{"formula": "O3-NaScO2", "sg": "R-3m", "case": "-1% biaxial strain in the (0001) plane", "xc": "GGA-PBE", "electron band mass [m₀]": 1.11}
{"formula": "InBNSb", "sg": "R3m, #160", "xc": "GGA-PBEsol", "E_form [eV atom⁻¹]": 0.09}
{"formula": "InBP2", "sg": "P3m1, #156", "case": "in the GaBP2 lattice", "xc": "GGA-PBEsol", "remark": "without LO-TO splitting", "highest optical phonon frequency at Γ [cm⁻¹]": 797}
{"formula": "zinc-blende InP", "sg": "F-43m", "case": "+0.75% biaxial strain in the (111) plane", "xc": "PBEsol+D3(BJ)", "E(ε) − E(0) [meV atom⁻¹]": 1.201, "mean biaxial stress (tension positive) [GPa]": 1.085}
{"formula": "L12 Pd3Sn", "sg": "Pm-3m", "xc": "GGA-PBEsol", "min. optical phonon freq. at Γ (imag. as negative) [cm⁻¹]": 114.3}
{"formula": "SrSnGe", "sg": "P-6m2, #187", "xc": "PET-OMat-S (machine-learned potential)", "mean atomic volume [Å³/atom]": 30.5}
{"formula": "antifluorite K2O", "xc": "GGA-PBE", "remark": "without LO-TO splitting", "highest optical phonon frequency at Γ [cm⁻¹]": 193}
{"formula": "rock salt LaSe", "xc": "GGA-PBEsol", "mass per unit volume [g/cc]": 6.633, "average nearest-neighbor distance ⟨dNN⟩ [angstrom]": 3.010, "lattice parameter along the a axis [angstrom]": 6.020, "mean bond length between the Se site and its 6 nearest neighbours [angstrom]": 3.010, "measured": "a = 6.06 Å (diffraction)"}